Simulation summary

trigonal NbWC (niobium tungsten carbide) (P3m1); DFT-r2SCAN; volume: 13.2 Å³ per atom
monoclinic SrCd₃GeS₆ (Cc); DFT-r2SCAN; volume: 25.7 Å³ per atom
tetragonal intermetallic ScCuAl₂ (P4/mmm); DFT-r2SCAN; volume: 16.0 Å³ per atom
Y4C5 (Pbam); r2SCAN+rVV10; volume: 16.0 Å³ per atom
orthorhombic CsDyCdSe₃ (cesium dysprosium cadmium selenide) (Cmcm); DFT-r2SCAN; volume: 32.0 Å³ per atom [experiment: volume = 31.00 Å³/atom (153 K, diffraction)]
monoclinic Pr₆Dy₉H₄O₁₅F₁₁ (Cm); DFT-r2SCAN; volume: 13.8 Å³ per atom
tau-Hf₂Co₂₁B₆; DFT-r2SCAN; volume: 10.1 Å³ per atom
monoclinic intermetallic MnCo₅Pt₄ (C2); DFT-r2SCAN; volume: 13.2 Å³ per atom